DFT results

WSSe in P$\bar{3}$m1; r²SCAN+D3(BJ); lattice constant a: 3.233 Å; lattice constant c: 12.74 Å; density: 8.491 g/cm³; mean distance to the nearest neighbour: 2.449 Å; shortest distance from W to its first shell of neighbours: 2.412 Å; longest distance from W to its first shell of neighbours: 2.524 Å
BaRh2AsP in I4mm; r2SCAN meta-GGA; volume: 21 Å³ per atom
ordered In$_{0.25}$Al$_{0.75}$As in Pm; GLLB-SC; electron effective mass: 0.32 electron masses
ThCr2Si2-type SrRh$_{2}$As$_{2}$, uniaxial strain ε = +1.2% along [001]; CHGNet 0.3.0 (machine-learned potential); lowest optical phonon at the zone centre (negative if imaginary): 60.13 cm⁻¹
Ca$_{2}$Au$_{2}$AsP in P3m1; DFT (PBEsol); computed band gap: 0.0 eV
ordered Cd$_{0.8}$Mg$_{0.2}$Te in I$\bar{4}$m2; rev-vdW-DF2; hole mass (harmonic mean over directions): 0.197 m_e
Zn5Ga2S8 in I-4m2; PET-OMat-S (machine-learned potential); volume: 21 Å³ per atom
Ba$_{2}$LaBiO$_{6}$ in Fm$\bar{3}$m; vdW-DF2 (remark: without LO-TO splitting); highest zone-center phonon: 628 cm⁻¹
NaPSe$_{2}$ in R3m; WC; formation energy: -0.4 eV per atom
Ti$_{4}$InSnC$_{2}$ in P$\bar{6}$m2, lattice fixed to that of Ti$_{4}$InAlC$_{2}$; r2SCAN meta-GGA; phonon-limited resistivity at 300 K: 17 μΩ cm
GeZr$_{4}$S$_{3}$Se$_{7}$ in P3m1, lattice fixed to that of HfZr$_{4}$S$_{3}$Se$_{7}$; r²SCAN+D3(BJ) (remark: doubtful: the gap is so narrow that the bands may be crossed or inverted); computed band gap: 0.1 eV
Ca$_{2}$Ag$_{2}$Al in Immm; BEEF-vdW; formation energy: -0.3 eV per atom
NaMgP in P4/nmm; TASK; computed band gap: 3.3 eV
Na2BaP2 in I4/mmm; PET-OMAD-S (machine-learned potential); lowest optical phonon at the zone centre (negative if imaginary): 94.85 cm⁻¹
MgMn$_{2}$P$_{2}$ in P$\bar{3}$m1; HSE06 hybrid DFT (remark: doubtful); elastic constant C44: 29.17 GPa; Poisson's ratio (Hill average): 0.327; longitudinal speed of sound in a polycrystal: 5.566 km/s; transverse speed of sound in a polycrystal: 2.822 km/s; elastic Debye temperature: 352.3 K
BaRhAsO$_{6}$ in P312, lattice fixed to that of BaRhSbO$_{6}$; optPBE-vdW; lowest optical phonon at the zone centre (negative if imaginary): 78.33 cm⁻¹
LaCu$_{2}$BiO$_{2}$Se$_{2}$ in P4mm, biaxially strained by +0.5% in the (100) plane; HSE06 hybrid DFT; volume: 18 Å³ per atom
CaAg$_{4}$P$_{2}$ in Cmmm; r2SCAN meta-GGA; lattice constant a: 4.137 Å; lattice constant b: 15.08 Å; lattice constant c: 4.122 Å; density: 6.888 g/cm³; mean distance to the nearest neighbour: 2.581 Å; shortest distance from Ag to its first shell of neighbours: 2.615 Å
famatinite (Cu$_{3}$SbS$_{4}$); HSE06 hybrid DFT; volume: 20 Å³ per atom; vs experiment: volume = 19.55 Å³/atom (diffraction)
RbCdCl$_{2}$Br in P4/mmm; DFT-LDA; highest zone-centre vibration of the computed cell: 283.9 cm⁻¹
Ba2RuAlO6 in Fm-3m, +4.5% shear strain between [110] and [001]; DFT (PBEsol) (remark: not the ground state; without LO-TO splitting); highest zone-center phonon: 721 cm⁻¹
Co$_{2}$Al$_{2}$SiGe in Imma; MACE-MPA-0 (machine-learned potential); formation energy: -0.4 eV per atom
BaCuGa in P$\bar{6}$m2; rSCAN; formation energy: -0.2 eV per atom
Li$_{2}$AgAsS$_{4}$ in I$\bar{4}$2m; DFT (PBEsol) (remark: without LO-TO splitting); highest zone-center phonon: 405 cm⁻¹
ordered PbSe$_{0.5}$Te$_{0.5}$ in Pmm2; DFT-LDA (remark: without LO-TO splitting); highest zone-center phonon: 95 cm⁻¹
TiNi2 in Cmcm; WC (remark: doubtful: the average over energy may be far from the value at the Fermi level itself, and can even change the other way); density of states within about 0.2 eV of the Fermi level: 0.902 states/eV per atom
Mo$_{2}$VSi$_{6}$ in C222; DFT (PBEsol); elastic Debye temperature: 740.4 K
diniobium nitride in P6$_{3}$/mmc; TM; volume: 13 Å³ per atom
BaCoIn$_{3}$ in Pm$\bar{3}$m; SevenNet-0 (machine-learned potential); formation energy: -0.2 eV per atom
CdHgZnSe$_{3}$ in Cm; PET-OMat-S (machine-learned potential); shear modulus (Hill average): 18.25 GPa; Young's modulus (Hill average): 48.38 GPa; Poisson's ratio (Hill average): 0.326; longitudinal speed of sound in a polycrystal: 3.404 km/s; transverse speed of sound in a polycrystal: 1.730 km/s; elastic Debye temperature: 190.2 K
LaAgSn in F$\bar{4}$3m; r2SCAN meta-GGA; density: 7.150 g/cm³; mean distance to the nearest neighbour: 3.021 Å; lattice constant a: 6.976 Å; mean distance from the Ag site to its 8 nearest neighbours: 3.021 Å
CsCl-type MnPd, biaxially strained by +2.4% in the (001) plane; HSE06 hybrid DFT (remark: not the ground state); volume: 16 Å³ per atom; vs experiment: unstrained MnPd (Pm-3m): volume = 15.63 Å³/atom (diffraction)